We ran HSE on a (010) film of TaZrC₂ (about 9 Å thick, with Mo for the outermost Ta) and found that its theoretical bandgap energy is 0.0 eV.

We ran HISS on SbS₂ [C2/m] and found that its theoretical bandgap energy is 2.1 eV.

When CaTiO3 (perovskite) is measured, the band gap is 3.5 eV (approximate value). When tetragonal calcium titanium trioxide perovskite is calculated with evGW0@r²SCAN, the theoretical bandgap energy is 4.4 eV.

When the MnKTe₂(100) surface [I-4m2] (6.4 Å film) is calculated with HSE, the theoretical bandgap energy is 0.0 eV.

Experiment gives bulk PbHfO3 (perovskite, Pbam) a band gap of 3.4 eV (optical measurement). When the (10-11) surface plane of PbHfO₃ (lead hafnium oxide) [R-3] (13.9 Å film) is calculated with r²SCAN+SOC, the theoretical bandgap energy is 2.7 eV.

When ZnGa2Se4 (phase not stated) is measured, the band gap is 2.2 eV (298 K, approximate; structure uncertain). We ran HSE on ZnGa₂Se₄ (zinc selenogallate) [Fd-3m] and found that its theoretical bandgap energy is 1.4 eV.

When the MoWGe₄(010) surface [Cmmm] (8.2 Å film) is calculated with HSE, the theoretical bandgap energy is 0.0 eV.

We ran r²SCAN+SOC on the ZnAu₄Mg₃(110) surface [P4/mmm] (9.2 Å film) and found that its theoretical bandgap energy is 0.0 eV.

We ran HSE on a (0001) film of Zn₂IrGe (about 8 Å thick (on the ordered crystal's own axes), with Hg for the outermost Zn) and found that its theoretical bandgap energy is 0.0 eV.

In experiments on bulk CaSnO3 (Pnma), the band gap is 4.4 eV (powder, diffuse reflectance). When the (110) surface of CaSnO3 [Cmcm] (12.0 Å film) is calculated with HSE, the theoretical bandgap energy is 3.3 eV.

Measurements on bulk CdSnO3 (Pnma) find a band gap of 3.0 eV (powder). When the (100) surface of CdSnO3 [Pnma] (11.2 Å film) is calculated with HSE, the theoretical bandgap energy is 2.5 eV.

When HgBa₂AsP [Cmc2₁] is calculated with WC (remark: doubtful: the gap is so narrow that the bands may be crossed or inverted), the theoretical bandgap energy is 0.1 eV.

We ran HSE on InAlGa₂P₃As [Cm] and found that its theoretical bandgap energy is 2.0 eV.

When the (010) surface of EuF3 [Pnma] (10.5 Å film) is calculated with HSE, the theoretical bandgap energy is 4.7 eV.

When the Sn₃P₄(11-20) surface [R-3m] (10.2 Å film) is calculated with HISS (remark: doubtful), the theoretical bandgap energy is 0.2 eV.

When a (110) film of ZnPd₂Fe (about 8 Å thick, with Ga for the outermost Zn) is calculated with HSE, the theoretical bandgap energy is 0.0 eV.

We ran TPSSh on Al₃Mn₃Si₂Ge [Fmm2] and found that its theoretical bandgap energy is 1.4 eV.

We ran DSH on ScNaV2O7 [C2] and found that its theoretical bandgap energy is 6.3 eV.

When InZr₂ [C2/m] is calculated with HSE, the theoretical bandgap energy is 0.0 eV.

When the (100) surface of Hg2Zn3S5 [Imm2] (3.9 Å film) is calculated with HISS+SOC, the theoretical bandgap energy is 3.4 eV.

We ran GGA-PBEsol on the SnSr₂S₃(001) surface [C2/c] (15.9 Å film) and found that its theoretical bandgap energy is 1.7 eV.

We ran HSE on the VTaO₅(100) surface [P4/n] (3.4 Å film) (remark: doubtful: the cell's symmetry or starting geometry may have kept it from a lower structure) and found that its theoretical bandgap energy is 1.8 eV.

When a sheet of Nb₂CSe₂ [P-3m1] (1 layer) is calculated with PBEsol+DMFT, the theoretical bandgap energy is 0.0 eV.

When Co₄RuFeSc₂C₂ [I4/mmm] is calculated with WC, the theoretical bandgap energy is 0.0 eV.

We ran PBEsol+DMFT on the (11-20) surface of TaMoN2 [P-3m1] (4.3 Å film) and found that its theoretical bandgap energy is 0.0 eV.

When Y₂Ge₂O₇ (yttrium digermanate) [C2/m] is calculated with DD-RSH-CAM, the theoretical bandgap energy is 7.7 eV.

We ran DFT-LDA on the (100) surface of Cs2GeI4 [I4/mmm] (5.8 Å film) and found that its theoretical bandgap energy is 1.7 eV.

We ran GGA-PBEsol on the RuTi₂B₂(100) surface [P4/mbm] (5.8 Å film) and found that its theoretical bandgap energy is 0.0 eV.

We ran PBEsol+DMFT on VZrSe₄ [P2₁] and found that its theoretical bandgap energy is 0.0 eV.

When Al₃PtCo₂ [P2/m] is calculated with HSE, the theoretical bandgap energy is 0.0 eV.

We ran r²SCAN+rVV10 on the CuPt₄Co₃(110) surface [P4/mmm] (7.6 Å film) and found that its theoretical bandgap energy is 0.0 eV.

We ran r²SCAN+rVV10 on the (10-10) surface of YNi4GaAl2 [R-3m] (5.8 Å film) and found that its theoretical bandgap energy is 0.0 eV.